Within hybrid DFT (HSE06), Ga substituting for Cd (site 2 of 2) in Mg2CdZnS4 [P3m1] (1 in 6) is found to have a computed largest energy gap near the Fermi level of 2.219 eV and a computed highest occupied to lowest unoccupied eigenvalue gap of 0.000 eV.
Ti2Pd2AlSb [I-42d] was studied in hybrid DFT (HSE06), where its computed largest energy gap near the Fermi level equals 0.876 eV and its computed highest occupied to lowest unoccupied eigenvalue gap equals 0.876 eV.
Arsenic substituting for sulfur in ordered BeS₀.₅Se₀.₅ [P4̄m2, #115] (6.25% As) was studied in PBEsol0, where its computed largest energy gap near the Fermi level equals 1.956 eV, its computed highest occupied to lowest unoccupied eigenvalue gap equals 1.533 eV, its total spin magnetic moment of the cell equals 1 Bohr magnetons and its largest local spin magnetic moment μ_spin equals 0.281 Bohr magnetons.
Within r²SCAN+rVV10, thallium bromide (TlBr) [P6₃/mmc, #194] is found to have a computed largest energy gap near the Fermi level of 2.049 eV and a computed highest occupied to lowest unoccupied eigenvalue gap of 2.049 eV. Experiment gives TlBr (CsCl type, Pm-3m) a band gap of 2.7 eV (approximate).
Within DFT (r2SCAN), arsenic triselenide (As₂Se₃) [C2/m, #12] is found to have a computed largest energy gap near the Fermi level of 0.844 eV and a computed highest occupied to lowest unoccupied eigenvalue gap of 0.844 eV. When As2Se3 (phase not stated) is measured, the optical gap is 1.78 eV (single crystal, 298 K, photon energy where absorption coefficient is 100 cm-1).
Within hybrid DFT (HSE06), hafnium substituting for scandium in In₂ScYN₄ [C2/m, #12] (1 in 4) is found to have a computed largest energy gap near the Fermi level of 1.913 eV and a computed highest occupied to lowest unoccupied eigenvalue gap of 0.000 eV.
Within hybrid DFT (HSE06), GdVO4 [I41/amd] is found to have a computed largest energy gap near the Fermi level of 4.463 eV, a computed highest occupied to lowest unoccupied eigenvalue gap of 4.463 eV and a largest local spin magnetic moment μ_spin of 6.843 Bohr magnetons.
Within PBEsol+U, a neutral copper vacancy in CuMgKS₂ [P2/c, #13] (40-atom cell) is found to have a computed largest energy gap near the Fermi level of 1.889 eV and a computed highest occupied to lowest unoccupied eigenvalue gap of 0.612 eV.
Within DFT (r2SCAN), a neutral Fe interstitial in Rb2MgFeH6 [P-3m1] (60-atom cell) is found to have a computed largest energy gap near the Fermi level of 0.734 eV and a computed highest occupied to lowest unoccupied eigenvalue gap of 0.151 eV.
Iodine substituting for sulfur (site 1 of 2) in Cu₂BaGeS₄ [P3₁21, #152] (1 in 36) was studied in hybrid DFT (HSE06), where its computed largest energy gap near the Fermi level equals 1.637 eV and its computed highest occupied to lowest unoccupied eigenvalue gap equals 0.000 eV. When undoped Cu2BaGeS4 (P3121) is measured, the band gap is 2.47 eV (powder).
Within PBE0, magnesium substituting for zinc in perovskite zinc metagermanate [Pnma, #62] (1 in 8) is found to have a computed largest energy gap near the Fermi level of 4.876 eV and a computed highest occupied to lowest unoccupied eigenvalue gap of 4.876 eV.
Within HSE06+D3, O1-nickel dioxide [P3̄m1, #164] is found to have a computed largest energy gap near the Fermi level of 2.616 eV and a computed highest occupied to lowest unoccupied eigenvalue gap of 2.616 eV.
Li substituting for Cd (site 1 of 3) in Cd3SbBr3 [Pm] (1 in 12) was studied in hybrid DFT (HSE06), where its computed largest energy gap near the Fermi level equals 0.753 eV and its computed highest occupied to lowest unoccupied eigenvalue gap equals 0.000 eV.
Within evGW@r²SCAN, iron substituting for indium (site 5 of 6) in ordered InP₀.₆₂₅As₀.₃₇₅ [Cm, #8] (1 in 16) (remark: doubtful: the step to a band edge, which was taken from another method's bands, may not hold here) is found to have a computed largest energy gap near the Fermi level of 0.656 eV and a computed highest occupied to lowest unoccupied eigenvalue gap of 0.656 eV.
Within hybrid DFT (HSE06), copper substituting for vanadium in wolframite-type indium vanadate [P2/c, #13] (1 in 4) is found to have a computed largest energy gap near the Fermi level of 1.504 eV and a computed highest occupied to lowest unoccupied eigenvalue gap of 1.470 eV.
Within hybrid DFT (HSE06), antimony substituting for nitrogen (next to 1 P) in Zn₂PN₃ [Cmc2₁, #36] (1 in 18) is found to have a computed largest energy gap near the Fermi level of 2.489 eV and a computed highest occupied to lowest unoccupied eigenvalue gap of 2.489 eV. In the lab, undoped Zn2PN3 (Cmc21) shows a band gap of 3.7 eV (powder, diffuse reflectance).
Within hybrid DFT (HSE06), a neutral Sb interstitial in Ga3AlAs2Sb2 [Pm] (32-atom cell) is found to have a computed largest energy gap near the Fermi level of 0.358 eV and a computed highest occupied to lowest unoccupied eigenvalue gap of 0.000 eV.
Within HSE12s, O substituting for S in chalcopyrite CuAlS2 [I-42d] (1 in 16) is found to have a computed largest energy gap near the Fermi level of 3.190 eV and a computed highest occupied to lowest unoccupied eigenvalue gap of 3.190 eV. In experiments on undoped CuAlS2 (chalcopyrite, I-42d), the band gap is 3.5 eV (298 K).
Tungsten substituting for titanium in ramsdellite titanium dioxide [Pnma, #62] (1 in 8) was studied in DFT-PBEsol (remark: doubtful: the moment doesn't fit the electron count, so bands are partly filled on this k-mesh), where its computed largest energy gap near the Fermi level equals 2.539 eV and its computed highest occupied to lowest unoccupied eigenvalue gap equals 0.000 eV. When undoped TiO2 (anatase, I41/amd) is measured, the band gap is 3.2 eV (bulk value).
Within DFT (r2SCAN), carbon substituting for phosphorus (next to 1 Ga and 3 In) in GaIn₅P₆ [P2, #3] (1 in 12) is found to have a computed largest energy gap near the Fermi level of 1.038 eV and a computed highest occupied to lowest unoccupied eigenvalue gap of 0.000 eV.
A neutral O vacancy (3-fold site) in Ca2MnSbO6 [C2/m] (40-atom cell) was studied in HISS (remark: not the ground state), where its computed largest energy gap near the Fermi level equals 1.979 eV, its computed highest occupied to lowest unoccupied eigenvalue gap equals 1.979 eV, its total spin magnetic moment of the cell equals 16 Bohr magnetons and its largest local spin magnetic moment μ_spin equals 3.493 Bohr magnetons.
A neutral indium vacancy in AlIn₂PAs₂ [I4̄m2, #119] (30-atom cell) was studied in BEEF-vdW, where its computed largest energy gap near the Fermi level equals 0.725 eV and its computed highest occupied to lowest unoccupied eigenvalue gap equals 0.000 eV.
wurtzite boron phosphide was studied in HLE17, where its computed largest energy gap near the Fermi level equals 2.203 eV and its computed highest occupied to lowest unoccupied eigenvalue gap equals 2.203 eV. Experiment gives BP (F-43m) a band gap of 2.0 eV (300 K).
A neutral oxygen vacancy (4-fold site) in HfLi₂Na₂O₄ [C2/m, #12] (27-atom cell) was studied in hybrid DFT (HSE06), where its computed largest energy gap near the Fermi level equals 3.410 eV and its computed highest occupied to lowest unoccupied eigenvalue gap equals 1.364 eV.